| Compound | Space group | System | Method | ΔEf [eV atom⁻¹] | experiment |
|---|---|---|---|---|---|
| YbBr2 | P-3m1 | - | r2SCAN+rVV10 | -2.18 | - |
| Li3 Ni2 Sc1 | P3 | - | DFT-r2SCAN | -0.16 | - |
| Se5 Sn1 W1 | P1 | - | r2SCAN+rVV10 | -0.42 | - |
| Ba2SnO3 | P-3 | - | DFT-r2SCAN | -2.42 | - |
| Bi1 C2 Cu1 O6 | P-1 | - | r2SCAN+rVV10 | -1.21 | - |
| Ba2LaTaO6 | P21/c | - | DFT-r2SCAN | -3.38 | - |
| Co1 Ga2 O6 Pt1 | P-1 | - | r2SCAN+U | -1.52 | - |
| Cu1 F2 Hf1 | I-4 | - | DFT-r2SCAN | -2.47 | - |
| Mo1 N6 Zr3 | P42/nnm | - | DFT-r2SCAN | -1.16 | - |
| B34 O9 S28 | P1 | - | r2SCAN+rVV10 | -0.91 | - |
| Au1 Nb1 Sn2 | Amm2 | - | DFT-r2SCAN | -0.07 | - |
| Al1 Na1 O8 Se2 | C2/m | - | DFT-r2SCAN | -1.46 | - |
| Ge4 Hf1 Mn1 Ni1 Zn2 | P4/nmm | - | DFT-r2SCAN | -0.16 | - |
| Hf2 O5 Ti1 | P1 | - | r2SCAN+U | -3.53 | - |
| Al1 Bi1 Ru1 Te5 | Pnma | - | r2SCAN+rVV10 | -0.29 | - |
| GaNbWO6 | P42nm | - | DFT-r2SCAN | -2.38 | - |
| BiGaO3 | I4/m | - | optB86b-vdW | -1.63 | - |
| O1 S2 V2 | I4/mmm | - | r2SCAN+D4 | -1.58 | - |
| Cr3 Cu3 Nb4 | P4/mmm | - | DFT-r2SCAN | 0.35 | - |
| Fe1 Hf1 N1 S2 | P-3m1 | - | r2SCAN+rVV10 | -1.22 | - |
| HfZr2C | I4/mmm | - | DFT-r2SCAN | -0.43 | - |
| barium monotelluride (BaTe) | Pm-3m | - | r2SCAN+rVV10 | -1.97 | BaTe (Fm-3m): formation enthalpy -269.6 kJ/mol, or -1.397 eV/atom |
| Cr1 Cu1 O3 | Im-3 | - | r2SCAN+U | -1.45 | - |
| Co1 N4 V1 Y2 | P21/c | - | DFT-r2SCAN | -1.26 | - |
| potassium iron disulfide (KFeS2) | C2/c | - | DFT-r2SCAN | -1.04 | - |
| Se5 Sr3 Zr1 | C2/m | - | DFT-r2SCAN | -2.08 | - |
| rock-salt lithium chloride | Fm-3m | - | r2SCAN+rVV10 | -2.12 | formation enthalpy -408.5 kJ/mol, or -2.117 eV/atom (compiled standard enthalpy) |
| Sc3Se5 | C2/m | - | r2SCAN+rVV10 | -1.80 | - |
| davemaoite (monocalcium silicate) | Pm-3m | - | DFT-r2SCAN | -3.08 | CaSiO3 (α (cyclowollastonite), P-1): formation enthalpy -1628.4 kJ/mol (298.15 K) |
| Nb1 O5 Sc2 | Pnnm | treated as non-magnetic | DFT-r2SCAN | -3.40 | - |
| Li1 Se1 Te1 Y1 | R3m | - | r2SCAN+rVV10 | -1.73 | - |
| Mg1 Na4 O6 W1 | C2/m | - | r2SCAN+rVV10 | -2.28 | - |